Calculated properties

With HSE06, we obtain for CsVOF3 (Pbam) a calculated least direct gap of 4.34 eV.
Calculations on AgCdCl4 (P21/c) with HSE06 yield a calculated least direct gap of 1.56 eV.
Calculations on C7H14ClN10NdO6 (P-1) with r2SCAN+rVV10 (remark: 4f levels left out) yield a calculated least direct gap of 4.25 eV.
Calculations on monoclinic RbKAs2O6 (C2/c) with HSE06 yield a calculated least direct gap of 5.38 eV and a calculated band gap with spin-orbit coupling of 5.31 eV.
With HSE06, we obtain for Ba3Hf2TiO9 (P-3m1) a calculated least direct gap of 4.37 eV, a calculated band gap with spin-orbit coupling of 4.18 eV and a calculated least direct gap with spin-orbit coupling of 4.27 eV.
With HSE06, we obtain for monoclinic Ca4LaO(BO3)3 (lanthanum calcium oxyborate) (Cm) a calculated least direct gap of 6.06 eV and a calculated band gap with spin-orbit coupling of 6.06 eV.
Calculations on tetragonal K2PbHgF6 (P4mm) with HSE06 yield a calculated least direct gap of 4.38 eV, a calculated band gap with spin-orbit coupling of 2.97 eV and a calculated least direct gap with spin-orbit coupling of 4.30 eV.
Calculations on tetragonal MgZnO2 (I-42d) with HSE06 yield a calculated least direct gap of 3.75 eV and a calculated band gap with spin-orbit coupling of 3.75 eV. In the lab, MgZnO2 (alloy, P63mc) shows a band gap of 4.5 eV (film).